First-principles data

O8Ti3Zr (C222, No. 21)
functional: MACE-MPA-0 (machine-learned potential)
enthalpy of formation: -3.27 eV/atom

Si2TiZr (Pmn21, No. 31), (1 0 0) face, 5.6 Å thick layer
functional: DFT-LDA
electron work function: 4.13 eV

IrZr2 (I4/mcm, No. 140)
functional: DFT-LDA
DOS within ~0.4 eV of E_F: 1.083 states/eV per atom

MnP-type GePd (Pnma, No. 62), (0 0 1) face, 6.3 Å thick layer
functional: DFT (PBE)
DOS within ~0.2 eV of E_F: 0.517 states/eV per atom

In2Ga4P5As (Pm), neutral P vacancy (site 5 of 5), 24-atom cell
functional: DFT (PBEsol)
mean outward relaxation of the nearest neighbours around the defect: -0.146 Å
largest host-atom relaxation distance: 0.394 Å

PdNiBi2 (P-3m1)
functional: DFT (PBEsol)
remark: without LO-TO splitting
highest Γ-point phonon frequency: 194 cm-1

TiPt3Si4 (Pm)
functional: r2SCAN meta-GGA
unit-cell parameter a: 5.545 Å
b: 3.567 Å
c-axis lattice parameter: 6.193 Å

Be2ZnCd3Te6 (P1)
functional: DFT (PBEsol)
polycrystalline longitudinal elastic wave velocity v_l: 3.638 km/s
transverse acoustic velocity v_T in polycrystalline form: 1.922 km/s
elastic-constant Debye temperature T_D: 209.2 K

AuCu2 (P-3m1, No. 164), (11-20) face, 6.8 Å thick layer
functional: EAM (force field)
specific surface energy: 1.61 J/m^2

wurtzite AsGa (P63mc, No. 186), (11-20) face, 10.0 Å thick layer
functional: PBE+D3
E_vac − E_CBM: 3.69 eV
lab value: AsGa (F-43m): electron affinity 4.07 eV (p-type)

β-GaInO3, (1 0 0) face, 6.3 Å thick layer
functional: HSE06@PBE
ionisation energy: 8.02 eV

AgP2 (P21/c, No. 14)
functional: PET-OMat-S (machine-learned potential)
V/N: 19.2 Å^3/atom
lab value: volume 18.76 Å³/atom (diffraction)

HfN3Zr2 (Immm, No. 71)
functional: PET-OMat-S (machine-learned potential)
arithmetic mean of the Voigt and Reuss shear moduli: 131.0 GPa
Young's modulus (Voigt–Reuss–Hill average): 332.8 GPa
Poisson's ratio (Voigt–Reuss–Hill average): 0.270
polycrystalline longitudinal elastic wave velocity v_l: 6.684 km/s
transverse acoustic velocity v_T in polycrystalline form: 3.751 km/s
elastic-constant Debye temperature T_D: 543.2 K

HfN3NbZr (I4mm, No. 107)
functional: r2SCAN+SOC
DOS within ~0.4 eV of E_F: 0.320 states/eV per atom

orthorhombic MnCoSi (Pnma), (100) surface, 8.6 Å film
functional: DFT (PBE)
net magnetic moment μ: 1.35 Bohr magnetons per atom

C3Nb2Ta (P2/m, No. 10), neutral C-site vacancy (V(C)) (site 3 of 4), 24-atom supercell
functional: r2SCAN meta-GGA
mean outward relaxation of the nearest neighbours around the defect: 0.043 Å
largest host-atom relaxation distance: 0.055 Å

Ta2NbIr (Fm-3m), Ti substituting for Nb, 1 in 8
functional: DFT (PBEsol)
substitution energy: 0.16 eV

Be4SSe3 (P-43m, No. 215)
functional: r2SCAN meta-GGA
total (electronic + ionic) dielectric constant: 7.4

Al3As2Ga2P3 (Imm2, No. 44), neutral Ga antisite on the As site (Ga(As)), supercell size: 30 atoms, reference: pure elements
functional: DFT (PBE)
defect formation enthalpy ΔH_f: 2.91 eV

B1 BrRb, (1 1 0) face, 12.1 Å thick layer
functional: DFT-LDA
specific surface energy: 0.34 J/m^2

CdO6Sn2Zn (R3, No. 146)
functional: DFT (PBE)
theoretical maximum bandgap in the neighbourhood of the Fermi energy: 1.313 eV
theoretical ε(lowest unoccupied) − ε(highest occupied): 1.313 eV

wurtzite AlP (P63mc), (10-10) surface, 6.7 Å film
functional: DFT (PBEsol)
ionisation energy: 5.77 eV

α-quartz SiO2 (P3221), (0001) surface, 5.5 Å film
functional: non-SCC DFTB (tight binding)
specific surface energy: 1.60 J/m^2
lab value: SiO2 (quartz, P3121): mean surface energy 0.78 J/m² (powder)

WMoS2Se2 (P-6m2), neutral Se vacancy, under -1.5% of biaxial strain in the (0001) plane (on the ordered crystal's own axes), 24-atom cell
functional: HSE06 hybrid DFT
theoretical maximum bandgap in the neighbourhood of the Fermi energy: 0.812 eV
theoretical ε(lowest unoccupied) − ε(highest occupied): 0.812 eV
lab value: WMoS2Se2 (alloy, P63/mmc): optical gap 1.74 eV (nanostructure, UV-Vis absorbance)